{"compound": "Cs2KCuF6 double perovskite", "method": "HSEsol", "remark": "without LO-TO splitting", "highest optical phonon frequency at Γ [1/cm]": 515}
{"compound": "hexagonal MoN2", "space_group": "#194", "method": "r2SCAN", "remark": "without LO-TO splitting", "highest optical phonon frequency at Γ [1/cm]": 1128}
{"compound": "tungstenite (WS2)", "space_group": "#194", "system": "+1.12% shear strain between [11-20] and [0001]", "experiment": "unstrained WS2 (P63/mmc): highest zone-centre phonon = 438.3 cm⁻¹ (powder, 300 K, infrared reflectance)", "method": "r²SCAN+D3(BJ)", "remark": "without LO-TO splitting", "highest optical phonon frequency at Γ [1/cm]": 444}
{"compound": "ZnTe", "system": "+0.75% shear strain between [110] and [001]", "experiment": "unstrained ZnTe (F-43m): highest zone-centre phonon = 176.8 cm⁻¹ (inelastic neutron scattering at room temperature)", "method": "PBEsol", "remark": "without LO-TO splitting", "highest optical phonon frequency at Γ [1/cm]": 183}